Calculated properties

[TASK] ordered Cd₀.₈Hg₀.₂S₀.₄Se₀.₆ (R3m), (112̄0) surface plane, 4.2 Å thick film: valence band maximum below the vacuum level = 5.94 eV
[PET-OMat-S (machine-learned potential)] Fe₁₃Ge₃ (Pm3̄m), molybdenum at the iron position (MoFe) (site 1 of 4), substitution level 1/26: substitution energy E_sub = 0.49 eV
[SOGGA] Au3InSb2 (I4/mmm), (100) surface, 7.9 Å film (remark: doubtful: it includes the strain energy of another functional's geometry): E_surf = 0.84 J/m2
[PBEsol] IrCo₂ (C2/m), (001) surface plane, 17.5 Å thick film: workfunction = 5.36 eV
[PBEsol] Hf₄MoGe₃ (I4/mcm), (101) surface plane, 9.3 Å thick film: workfunction = 3.88 eV
[PBEsol] uranium oxyselenide (UOSe) (P4/nmm): cell volume per atom = 16.8 Å³ per atom [measured: volume = 17.48 Å³/atom (113 K, diffraction)]
[SevenNet-0 (machine-learned potential)] Mg3N2 (P63/mmc), (10-10) surface, 9.0 Å film: E_surf = 1.10 J/m2
[rev-vdW-DF2] NbPo₂H (R3m): lowest zone-centre optic mode frequency (negative when imaginary) = 76.51 cm^-1
[HSE06] LaRhNiSnSb (Cmme), germanium at the antimony position (GeSb), substitution level 1/6 (remark: doubtful: it includes the strain energy of another functional's geometry): substitution energy E_sub = 0.21 eV
[PBEsol] HfTi₂SiO₈ (Imm2): cell volume per atom = 10.2 Å³ per atom
[HSE06] CdZnSe2 (R3m), (11-20) surface, 6.2 Å film: computed bandgap = 2.58 eV [measured: bulk CdZnSe2 (alloy, F-43m): band gap = 2.1 eV (experimental value quoted from Adachi's 2009 compilation)]
[r2SCAN+D3(BJ)-ATM] Hf₂TiN (Immm), (010) surface plane, 10.2 Å thick film: DOS near EF (about ±0.2 eV) = 0.636 states/eV per atom
[PBEsol] Heusler MnCo₂Sn: DOS near EF (about ±0.4 eV) = 0.443 states/eV per atom, spin polarization near the Fermi level = 48.95 %, maximum local spin moment = 3.146 μB [measured: ordered moment = 4 μB (L2_1, for Mn)]
[r2SCAN] LaRu₂Si₂N (I4/mmm), (100) surface plane, 10.2 Å thick film: DOS near EF (about ±0.2 eV) = 0.368 states/eV per atom
[r2SCAN] BaIn4Ge2 (P42/mnm), (001) surface, 8.9 Å film: nearest-neighbor distance averaged over all atoms = 2.947 angstrom, film thickness measured between the outermost atomic centers = 7.056 angstrom, minimum nearest-neighbour distance = 2.820 angstrom
[r2SCAN] Sc2Pt3Sn (P-3m1), (10-10) surface, 8.0 Å film: nearest-neighbor distance averaged over all atoms = 2.684 angstrom, film thickness measured between the outermost atomic centers = 6.511 angstrom, minimum nearest-neighbour distance = 2.636 angstrom
[r2SCAN] Sc₂Ir₅P₂ (P4/mmm): DOS near EF (about ±0.4 eV) = 0.338 states/eV per atom
[HSE06] Mo4Al3 (I4/mmm), Mn substituting for Mo (next to 6 Al and 8 Mo), 1 in 20: DOS near EF (about ±0.4 eV) = 0.395 states/eV per atom
[OFR2] NbAs2 (C2/m), W substituting for Nb, 1 in 16 (remark: doubtful: it includes the strain energy of another functional's geometry): substitution energy E_sub = 1.43 eV
[r2SCAN+rVV10] lead diselenide (PbSe₂) (I4/mcm), carbon at the selenium position (CSe), 6.25% C-doped: computed HOMO-LUMO energy gap ΔEHL = 0.000 eV
[vdW-DF-cx] ordered Rb₀.₅K₀.₅HI₂ (I422): E_form = -1.16 eV per atom
[vdW-DF2] Mg₃Au₂In (Pmc2₁), lead at the indium position (PbIn), substitution level 1/4: DOS near EF (about ±0.4 eV) = 0.311 states/eV per atom
[WC] V₄W₃Cr (P4/mmm), (110) surface plane, 4.3 Å thick film: DOS near EF (about ±0.2 eV) = 1.619 states/eV per atom
[HSE06] Ta₂Nb₃C₂N₃ (P3m1), phosphorus at the carbon position (PC) (next to 6 Ta), substitution level 1/8: DOS near EF (about ±0.4 eV) = 0.357 states/eV per atom
[r2SCAN] In3Ga3AlSb7 (Cm), neutral In-on-Ga antisite (site 2 of 3), 42-atom cell: average nearest-neighbor outward relaxation at the defect site = 0.129 angstrom, largest displacement of a host atom = 0.158 angstrom
[r2SCAN] SrGeOSe2 (P212121), (100) surface, 9.3 Å film: electron affinity χ = 3.42 eV
[HSE06] LaRhIn₂ (Cmcm), (001) surface plane, 4.0 Å thick film (remark: doubtful): DOS near EF (about ±0.2 eV) = 1.162 states/eV per atom
[r2SCAN] CsBr3 (R-3m), (11-20) surface, 6.4 Å film: valence band maximum below the vacuum level = 6.85 eV
[PBEsol] GdCu4In (F-43m), Hf substituting for Gd, 1 in 4: computed HOMO-LUMO energy gap ΔEHL = 0.000 eV
[PBEsol] Na2Te2O7 (Imma): cell volume per atom = 12.6 Å³ per atom
[mBEEF] Hf3Zr4TaN8 (P3m1): DOS near EF (about ±0.4 eV) = 0.267 states/eV per atom
[HISS] Y2O3, (001) film, about 13 Å thick, with Sc for the outermost Y: computed smallest direct gap = 5.674 eV